We ran HSEsol on beta-Ga2Se3 in Cc, monoclinic (ε_[001] = -1%, uniaxial) and found that its computed smallest valence-to-conduction band gap at the same k-point is 2.001 eV. Experiment gives unstrained Ga2Se3 (β, Cc) a band gap of 1.98 eV (300 K, electrical).

We ran evGW0@r²SCAN on K4Na2SbBi in P-6m2 (-1.2% uniaxial strain along [1-100]) and found that its computed smallest valence-to-conduction band gap at the same k-point is 0.885 eV.

We ran r²SCAN+D3(BJ) on Y6SiC2I6 in C2/m and found that its computed smallest valence-to-conduction band gap at the same k-point is 0.847 eV.

When a nanosheet of Ga2InSe2Te (+3% in-plane uniaxial strain perpendicular to the shortest lattice vector, other dimensions fixed) is calculated with HSE06@PBE, the computed smallest valence-to-conduction band gap at the same k-point is 1.709 eV.

When FeGaO4 in I41md, tetragonal ((001) plane strained biaxially by +1.6%) is calculated with DFT (r2SCAN) (remark: doubtful: the gap is so narrow that the bands may be crossed or inverted), the computed smallest valence-to-conduction band gap at the same k-point is 0.357 eV.

We ran hybrid DFT (HSE06) on CdNa2Se4Si in I-42m, tetragonal and found that its computed smallest valence-to-conduction band gap at the same k-point is 2.612 eV and its directionally averaged hole effective mass (harmonic mean) is 1.071 m_0.

When AlBr6Sb in C2/m, monoclinic is calculated with DD-r²SCANH, the computed smallest valence-to-conduction band gap at the same k-point is 4.910 eV.

When TiGeO4 in I41/amd is calculated with DD-r²SCANH, the computed smallest valence-to-conduction band gap at the same k-point is 4.723 eV.

We ran DFT-PBEsol on Ga2Al5P4As3 in R3m (+1.5% biaxial strain in the (10-10) plane) and found that its computed smallest valence-to-conduction band gap at the same k-point is 1.352 eV.

We ran HSE06+D3(BJ) on C18H8N4O2 in C2/m (at 2 GPa) and found that its computed smallest valence-to-conduction band gap at the same k-point is 2.670 eV.

When S3Sc2 in Fddd, orthorhombic ((001) plane strained biaxially by +2.4%) is calculated with DD-PBE0, the computed smallest valence-to-conduction band gap at the same k-point is 2.022 eV. In the lab, S3Sc2 (Fddd) shows an optical gap of 2.53 eV (at an unstated temperature, by diffuse reflectance, on a powder).

We ran DD-RSH-CAM on Ag2AsF5O in Imm2, orthorhombic ((001) plane strained biaxially by -1%) and found that its computed smallest valence-to-conduction band gap at the same k-point is 6.465 eV and its 50th-percentile optical transition energy is 16.44 eV.

We ran DFT (r2SCAN) on Au2In2S3Te in C2, monoclinic and found that its computed smallest valence-to-conduction band gap at the same k-point is 1.432 eV.

We ran SG4 on Bi2S4Sr in Cmcm, orthorhombic and found that its computed smallest valence-to-conduction band gap at the same k-point is 0.943 eV.

We ran hybrid DFT (HSE06) on ilmenite-type ZnTiO3 in R-3 (-0.5% uniaxial strain along [0001]) and found that its computed smallest valence-to-conduction band gap at the same k-point is 4.868 eV, its directionally averaged hole effective mass (harmonic mean) is 1.348 m_0, its strain energy per atom is 0.256 meV/atom and its axial stress under uniaxial loading (tensile positive) is -1.144 GPa. When unstrained ZnTiO3 (R-3) is measured, the band gap is 3.1 eV.

We ran GLLB-SC on CdI6K2Sn in R3, rhombohedral ((0001) plane strained biaxially by +1%) and found that its computed smallest valence-to-conduction band gap at the same k-point is 2.437 eV.